When H2MnO6SiZn2 (P21/c) is measured, the refractive index is 1.742 (hodgkinsonite, at 589 nm). At the r2SCAN+U shifted to the HSE06 gap level, hodgkinsonite (H<sub>2</sub>MnO<sub>6</sub>SiZn<sub>2</sub>) shows an index of refraction at 589 nm for light polarized 36° from the c-axis of 1.73, an index of refraction for b-polarized light (589 nm) of 1.74 and an index of refraction at 42° to the a-axis for a wavelength of 589 nm of 1.74.
According to r2SCAN+rVV10 shifted to the HSE06 gap, Ba<sub>2</sub>I<sub>2</sub>S (R-3m) has a n<sub>o</sub>(589 nm) of 2.04 and an index of refraction for c-polarized light (589 nm) of 2.03.
At the r2SCAN shifted to the HSE06 gap level, Rb2TlCd2F7 (I4/mmm) shows a n<sub>o</sub>(589 nm) of 1.59 and an index of refraction for c-polarized light (589 nm) of 1.60.
At the r2SCAN shifted to the HSE06 gap level, K3Co(CN)6 (P21/c) shows an index of refraction for b-polarized light (589 nm) of 1.60, an index of refraction at 33° to the a-axis for a wavelength of 589 nm of 1.61 and an index of refraction at 589 nm for light polarized 50° from the c-axis of 1.62.
According to r2SCAN shifted to the HSE06 gap+SOC, BrIrSe (P3m1) has a n<sub>o</sub>(589 nm) of 3.86 and an index of refraction for c-polarized light (589 nm) of 3.25.
According to r2SCAN+U shifted to the HSE06 gap, Ba2MnNbO6 (Pnma) has a RI at 589 nm (along a) of 2.35, an index of refraction for b-polarized light (589 nm) of 2.31 and an index of refraction for c-polarized light (589 nm) of 2.32.
At the r2SCAN shifted to the HSE06 gap level, CaCuGaLaO<sub>5</sub> (Cm) shows an index of refraction for b-polarized light (589 nm) of 1.91, an index of refraction for c-polarized light (589 nm) of 2.16 and a refractive index at 589 nm normal to the bc plane of 2.19.
In experiments on PbZr0.5Ti0.5O3 (alloy, P4mm), the refractive index is 2.54 (film, ellipsometry at 633 nm). At the r2SCAN shifted to the HSE06 gap level, lead zirconate titanate 50/50 (Pb<sub>2</sub>ZrTiO<sub>6</sub>) (Pm) shows an index of refraction at 44° to the a-axis for a wavelength of 589 nm of 2.41, an index of refraction for b-polarized light (589 nm) of 2.45 and an index of refraction at 589 nm for light polarized 44° from the c-axis of 2.47.
At the r2SCAN+rVV10 shifted to the HSE06 gap level, C<sub>6</sub>H<sub>4</sub>N<sub>2</sub>O<sub>10</sub>Zn (C2/c) shows an index of refraction for b-polarized light (589 nm) of 1.72, an index of refraction at 589 nm for light polarized 6° from the c-axis of 1.99 and a RI at 589 nm (almost normal to the bc plane) of 2.33.
At the r2SCAN shifted to the HSE06 gap+SOC level, calcium monotelluride (CaTe) (P6<sub>3</sub>/mmc) shows a n<sub>o</sub>(589 nm) of 2.57 and an index of refraction for c-polarized light (589 nm) of 2.59.
According to r2SCAN shifted to the HSE06 gap+SOC, Lu<sub>2</sub>O<sub>2</sub>Po (I4/mmm) has a n<sub>o</sub>(589 nm) of 3.31 and an index of refraction for c-polarized light (589 nm) of 2.67.
At the r2SCAN shifted to the HSE06 gap+SOC level, BiCa<sub>3</sub>Sb (Pmmn) shows a RI at 589 nm (along a) of 3.76, an index of refraction for b-polarized light (589 nm) of 3.80 and an index of refraction for c-polarized light (589 nm) of 4.12.
At the r2SCAN+rVV10 shifted to the HSE06 gap level, Cl<sub>8</sub>NbOP (Pnma) shows a RI at 589 nm (along a) of 2.00, an index of refraction for b-polarized light (589 nm) of 2.06 and an index of refraction for c-polarized light (589 nm) of 1.91.
According to r2SCAN+U shifted to the HSE06 gap, Br<sub>6</sub>NaTlU (P-31c) has a n<sub>o</sub>(589 nm) of 1.87 and an index of refraction for c-polarized light (589 nm) of 1.88.
At the r2SCAN shifted to the HSE06 gap level, Cl<sub>3</sub>NPr<sub>4</sub>S<sub>3</sub> (P6<sub>3</sub>mc) shows a n<sub>o</sub>(589 nm) of 2.38 and an index of refraction for c-polarized light (589 nm) of 2.44.
According to r2SCAN shifted to the HSE06 gap, Ba<sub>2</sub>F<sub>2</sub>Mn<sub>2</sub>OSe<sub>2</sub> (I4/mmm) has a n<sub>o</sub>(589 nm) of 2.25 and an index of refraction for c-polarized light (589 nm) of 2.14.
According to r2SCAN+rVV10 shifted to the HSE06 gap, Ca<sub>2</sub>P<sub>2</sub>S<sub>6</sub> (C2/m) has a refractive index at 589 nm normal to the ab plane of 2.12, an index of refraction for b-polarized light (589 nm) of 2.31 and a RI at 589 nm (along a) of 2.31.
At the r2SCAN+rVV10 shifted to the HSE06 gap level, C<sub>15</sub>H<sub>15</sub>ClCuN<sub>3</sub> (Cmc2<sub>1</sub>) shows a RI at 589 nm (along a) of 1.80, an index of refraction for b-polarized light (589 nm) of 1.80 and an index of refraction for c-polarized light (589 nm) of 1.82.
According to r2SCAN shifted to the HSE06 gap, LuAl(BO3)2 (R-3) has a n<sub>o</sub>(589 nm) of 1.78 and an index of refraction for c-polarized light (589 nm) of 1.73.
At the r2SCAN+rVV10 shifted to the HSE06 gap level, Br<sub>4</sub>Cl<sub>2</sub>K<sub>2</sub>Nb (C2/m) shows a RI at 589 nm (vibration direction 35° from b) of 1.99, an index of refraction at 24° to the a-axis for a wavelength of 589 nm of 2.00 and an index of refraction at 589 nm for light polarized 39° from the c-axis of 2.02.
According to r2SCAN shifted to the HSE06 gap, Ag<sub>2</sub>GdHoO<sub>4</sub> (P-3m1) has a n<sub>o</sub>(589 nm) of 2.20 and an index of refraction for c-polarized light (589 nm) of 2.11.
At the r2SCAN+rVV10 shifted to the HSE06 gap level, C12H24S4 (P21) shows an index of refraction at 20° to the a-axis for a wavelength of 589 nm of 1.70, an index of refraction for b-polarized light (589 nm) of 1.72 and an index of refraction at 589 nm for light polarized 14° from the c-axis of 1.76.
At the r2SCAN+rVV10 shifted to the HSE06 gap level, Cs2CeBr2Cl4 (I4/mmm, tetragonal) shows a n<sub>o</sub>(589 nm) of 1.86 and an index of refraction for c-polarized light (589 nm) of 1.95.
According to r2SCAN+rVV10 shifted to the HSE06 gap, Br<sub>6</sub>GdRb<sub>3</sub> (C2) has a refractive index at 589 nm normal to the ab plane of 1.59, a RI at 589 nm (along a) of 1.60 and an index of refraction for b-polarized light (589 nm) of 1.60.